| compound | space group | case | method | remark | result | observed |
|---|---|---|---|---|---|---|
| thortveitite (scandium disilicate) | - | +1.5% (100) biaxial strain | r2SCAN meta-GGA | - | volume 11.7 Å³/atom | unstrained Sc2Si2O7 (C2/m): volume = 11.47 Å³/atom (diffraction) |
| molybdenum(III) oxide | R-3c, no. 167 | +1.5% [11-20] uniaxial strain | r2SCAN meta-GGA | - | lattice constant c 16.73 Å; density 7.572 g/cm³; mean distance to the nearest neighbour 2.049 Å; shortest distance from O to its first shell of neighbours 2.048 Å; longest distance from O to its first shell of neighbours 2.133 Å | - |
| Hg5S3SeTe | R3m | - | Stillinger-Weber (force field) | without LO-TO splitting | highest zone-center phonon 340 cm-1 | - |
| MgScIrCu | F-43m | - | DFT (PBEsol) | - | elastic constant C44 68.64 GPa; Poisson's ratio (Hill average) 0.351; longitudinal speed of sound in a polycrystal 4.578 km/s; transverse speed of sound in a polycrystal 2.191 km/s; elastic Debye temperature 293.4 K | - |
| Al2Se3SrTe | Aem2, no. 39 | - | r2SCAN meta-GGA | - | volume 28.8 Å³/atom | - |
| Mg-Au-Ni compound Mg2AuNi | P4/mmm, no. 123 | - | DFT (PBEsol) | - | bulk modulus 95 GPa | - |
| La-Rh-Pd compound LaRh2Pd4 | I4/mmm, no. 139 | - | HSE06 hybrid DFT | - | density of states within about 0.2 eV of the Fermi level 0.625 states/eV per atom; shear modulus (Hill average) 47.97 GPa; Young's modulus (Hill average) 130.5 GPa; elastic constant C11 195.8 GPa; elastic constant C12 154.3 GPa; elastic constant C13 111.6 GPa | - |
| hafnium tin oxide HfSnO4 | Cmmm, no. 65 | -3% (001) biaxial strain | r2SCAN meta-GGA | - | longest distance from Sn to its first shell of neighbours 2.074 Å; strain normal to the (001) plane 2.190 % | - |
| 15R-ZnS | R3m | - | PET-MAD-S 1.6 (machine-learned potential) | - | volume 19.6 Å³/atom | volume = 19.85 Å³/atom (15-layer polytype, diffraction) |
| cesium cyanide | Pmmn, no. 59 | - | HSE06 hybrid DFT | - | volume 31.9 Å³/atom | - |
| ZrOTe | P4/nmm | - | DFT (PBEsol) | - | lowest optical phonon at the zone centre (negative if imaginary) 71.33 cm⁻¹; mean lattice thermal conductivity at 300 K 9.179 W/(m K); lattice thermal conductivity across the c axis at 300 K 13.11 W/(m K); mean lattice thermal conductivity at 300 K with a single isotope of each element 9.387 W/(m K) | - |
| rubidium niobium sulfide RbNbS2 | P-6m2, no. 187 | - | DFT (PBEsol) | - | calculated smallest direct gap 1.234 eV | - |